We ran HSE06 on orthorhombic strontium plumbate and found that its volume per atom is 14.6 A^3/atom. Experimentally, it has a volume of 14.54 Å³/atom (diffraction).
When BaPd4Sb4 in Cmc21 (no spin) is calculated with r2SCAN, the volume per atom is 23.9 A^3/atom.
When Pt3Lu4P4 in P-43m, #215 is calculated with r2SCAN+rVV10, the volume per atom is 20.4 A^3/atom.
When InZnHgAgS4 in I-4, #82 is calculated with r2SCAN, the volume per atom is 23.5 A^3/atom.
We ran r2SCAN on Dy3NiAl3Ge2 in P-62m and found that its volume per atom is 19.1 A^3/atom.
We ran r2SCAN on GaNiScLi in F-43m, #216 and found that its volume per atom is 14.2 A^3/atom.
We ran r2SCAN on AuSiP in P63mc, #186 and found that its volume per atom is 20.3 A^3/atom.
When Al8Cd5Mg3Ac4 in P-4m2, #115 is calculated with r2SCAN, the volume per atom is 24.6 A^3/atom.
When PtCaO2 in C2/m, #12 is calculated with r2SCAN, the volume per atom is 13.3 A^3/atom.
We ran PBEsol on MgBiY3Se3 in Pm-3m, #221 and found that its volume per atom is 25.1 A^3/atom.
We ran r2SCAN+U+rVV10 on CuCOBF4 in R3m, #160 and found that its volume per atom is 15.9 A^3/atom.
When FeGeO3(OH) in Pm is calculated with r2SCAN+U, the volume per atom is 8.8 A^3/atom.
When Ni27Sm12Sb20 in Pmm2, #25 is calculated with r2SCAN+rVV10, the volume per atom is 18.4 A^3/atom.
We ran r2SCAN on Cr3Si-type PtMo3 and found that its volume per atom is 15.5 A^3/atom. Experimentally, it has a volume of 15.50 Å³/atom (diffraction).
When W2GeSi3 in P4mm is calculated with r2SCAN, the volume per atom is 13.8 A^3/atom.
When Mn2Si3 in P-4c2 is calculated with r2SCAN, the volume per atom is 12.5 A^3/atom.
When Ca2TeI2 in Immm, #71 is calculated with HSE06+D3, the volume per atom is 36.4 A^3/atom.
When Ti7Be4PbSr6BaO26 in Cm, #8 is calculated with r2SCAN, the volume per atom is 11.6 A^3/atom.
We ran r2SCAN on BaHfB2O6 in R-3, #148 and found that its volume per atom is 13.0 A^3/atom. In experiments on BaHfB2O6 (R3c), the volume is 13.00 Å³/atom (295 K, diffraction).
When Ga5As5H5I2BrCl2 in Pmn21, #31 is calculated with HSE06+D3, the volume per atom is 22.6 A^3/atom.
When Cu2N4H12SO4 in I-4, #82 is calculated with r2SCAN+U, the volume per atom is 9.7 A^3/atom.
We ran r2SCAN on LaNiN in P42/mmc and found that its volume per atom is 16.4 A^3/atom.
When MoRuB in Pmma is calculated with r2SCAN, the volume per atom is 11.5 A^3/atom.
When IrNiO4 in P2/c, #13 is calculated with r2SCAN, the volume per atom is 10.0 A^3/atom.
We ran r2SCAN+U on Ni7GeO12 in C2, #5 and found that its volume per atom is 10.0 A^3/atom.
When SnBi2Se4 in R-3m, #166 is calculated with HSE06+D3, the volume per atom is 27.0 A^3/atom.
We ran r2SCAN on Al2PS in P4/mmm, #123 and found that its volume per atom is 16.4 A^3/atom.
We ran PBEsol on nickel ditelluride in Pnma, #62 and found that its volume per atom is 21.8 A^3/atom. In the lab, NiTe2 (P-3m1) shows a volume of 22.94 Å³/atom (diffraction).
We ran PBEsol on Ru2Ta3 in P4/m, #83 and found that its volume per atom is 15.8 A^3/atom.
We ran optB86b-vdW on dicalcium nitride in R-3m, #166 and found that its volume per atom is 23.2 A^3/atom. As measured, it has a volume of 24.02 Å³/atom (298 K, diffraction).
We ran r2SCAN on BeNa2Se2 in P-4m2, #115 and found that its volume per atom is 19.7 A^3/atom.
When Zn2Ir in I4/mmm, #139 is calculated with r2SCAN+rVV10, the volume per atom is 13.4 A^3/atom.